Calculated properties

compound & space group & system & experiment & method & remark & result \\
\hline
BaAlSiH & P3m1 & - & - & HSEsol & - & theoretical band gap 1.09 eV \\
bismuth antimonate (BiSbO$_{4}$) & Cmmm & +2.4% axial strain along [010] at fixed cross-section & - & GW (G0W0 from PBE) & - & theoretical band gap 1.74 eV \\
LaPt$_{2}$GeSn & Pmm2 & uniaxially strained by -3% along [001] & - & PET-OMat-S (machine-learned potential) & - & V/N 21.6 A^3/atom \\
hafnium germanate (HfGeO$_{4}$) & I$\bar{4}$m2 & - & HfGeO4 (I41/a): volume = 10.34 Å³/atom (diffraction) & DFT (PBEsol) & - & V/N 12.2 A^3/atom \\
NaCl-type sodium hydride & - & uniaxially strained by +2.4% along [001] & unstrained NaH (Fm-3m): volume = 14.53 Å³/atom (diffraction) & DFT-LDA & - & V/N 13.2 A^3/atom \\
niobium arsenide (NbAs) & P$\bar{6}$m2 & - & - & DFT (PBE) & - & DOS near E$_{F}$ (about ±0.2 eV) 0.211 states/eV per atom \\
Ni4AgPdSn2 & R3m & - & - & LAK & doubtful: it includes the strain energy of another functional's geometry & E$_{f}$ 0.16 eV atom⁻¹ \\
TiMo4 & R-3m & - & - & PW91 & - & DOS near E$_{F}$ (about ±0.2 eV) 0.906 states/eV per atom \\